DFT results

| compound | space group | case | method | remark | result | lab value |
|---|---|---|---|---|---|---|
| FePb | P6/mmm | spins up-up-down | PBEsol+SOC | - | DOS near E_F (about ±0.2 eV) 1.216 states/eV per atom; maximum local spin moment 2.055 μ_B; max. abs. orbital moment on a single atom 0.102 μ_B; energy relative to the FM-initialized state 171.3 meV per Fe atom | - |
| orthorhombic Pd2Se3 | Cmcm | - | vdW-DF-cx | doubtful: it includes the strain energy of another functional's geometry | formation energy per atom -0.21 eV per atom | - |
| Ir4CoAl5 | P4/mmm | +2.4% biaxial strain in the (001) plane | SevenNet-0 (machine-learned potential) | - | elastic strain energy 3.149 meV atom⁻¹; avg. in-plane stress (+ = tension) 1.949 GPa | - |
| rhombohedral CdCN2 | R-3m | -0.8% isotropic strain within the (0001) plane | r2SCAN | - | calculated minimum direct energy gap 2.816 eV | - |
| triclinic CaZn3O4 | P1 | - | vdW-DF | - | calculated VBM–CBM gap 1.59 eV | - |
| tetragonal YNbO4 | - | +2% (001) biaxial strain, out-of-plane dimension fixed | HSE06 | - | calculated VBM–CBM gap 5.41 eV | unstrained YNbO4 (monoclinic fergusonite, C2/c): band gap = 4.55 eV (powder, UV-vis diffuse reflectance) |
| trigonal NbW3S3Se5 | P3m1 | at p = 3 GPa | LDA | - | DOS near E_F (about ±0.4 eV) 0.234 states/eV per atom | - |
| tetragonal Hf4Mn | I4/m | at the lattice parameters of Ta4Mn | PBEsol | - | C33 328.7 GPa; C44 66.29 GPa; ν (Hill average) 0.344; polycrystalline longitudinal elastic wave velocity v_l 4.399 km/s; transverse elastic wave velocity in the polycrystal 2.143 km/s; Debye temperature (elastic) 283.3 K | - |
| hexagonal Ta6FeP2 | P-62m | - | HSE06 | without LO-TO splitting | top zone-centre optical mode 364 cm⁻¹ | - |
| orthorhombic TiGe | Cmmm | - | PBEsol | - | DOS near E_F (about ±0.2 eV) 0.595 states/eV per atom; mean magnitude of the group velocity on the Fermi surface 3.466 10⁵ m/s | - |
| orthorhombic MoSi3C4 | Amm2 | at p = 6 GPa | PET-OMAD-S (machine-learned potential) | - | mean atomic volume 10.7 Å3/atom | - |
| orthorhombic TiCoSi | Pnma | uniaxial ε_[100] = +2%, ε_⊥ = 0 | vdW-DF3-opt2 | - | DOS near E_F (about ±0.4 eV) 0.763 states/eV per atom | - |
| FeSb2O6 | P42/mnm | - | PBEsol | - | formation energy per atom -1.44 eV per atom | - |
| rhombohedral CdSnO3 | R-3c | -2% isotropic strain within the (0001) plane | r2SCAN | - | absorption edge at α = 10 μm⁻¹ 3.583 eV; reflectance R at λ = 589 nm 13.62 %; optical constant n at 589 nm 2.170; imaginary part of the refractive index at 589 nm 0.007; optical constant n at 193 nm 2.351; imaginary part of the refractive index at 193 nm 0.589 | - |
| MnGe2O5 | P-1 | - | SCAN | not the ground state; doubtful: it includes the strain energy of another functional's geometry | formation energy per atom -1.86 eV per atom | - |
| cubic Ca2ScTaO6 | Fm-3m | - | SevenNet-0 (machine-learned potential) | - | lowest zone-center optical phonon frequency (negative if imaginary) -230.6 cm⁻¹ | - |
| trigonal NaAg2TlSe2 | P-3m1 | - | r2SCAN | doubtful: the gap is so narrow that the bands may be inverted | electron effective mass 0.05 m_0 | - |
| tetragonal CuAgHgSnTe4 | I-4 | +1.5% isotropic strain within the (001) plane | BEEF-vdW | - | elastic strain energy 2.681 meV atom⁻¹; avg. in-plane stress (+ = tension) 0.860 GPa | - |
| trigonal PbP2O6F2 | P-3 | - | r²SCAN+D3(BJ) | - | calculated minimum direct energy gap 3.474 eV | - |
| monoclinic Mn3FePd4 | P2/m | - | PET-OMat-S (machine-learned potential) | - | lowest zone-center optical phonon frequency (negative if imaginary) 39.54 cm⁻¹ | - |
| monoclinic C2HgN2O2 | C2/m | - | rev-vdW-DF2 | - | m_h* (harmonic average over directions) 1.687 m_0 | - |
| ZrPt2Se3Te3 | P3m1 | - | rVV10 | - | C33 45.30 GPa; C44 22.44 GPa; ν (Hill average) 0.258 | - |
| monoclinic GeSe3 | P21/m | +0.8% isotropic strain within the (001) plane | r²SCAN+rVV10 | - | first-shell Ge bond distance (max.) 3.100 Å | - |
| orthorhombic CS2 | Pbcn | at p = 0.5 GPa | r²SCAN+D3(BJ) | - | m_h* (harmonic average over directions) 1.079 m_0 | - |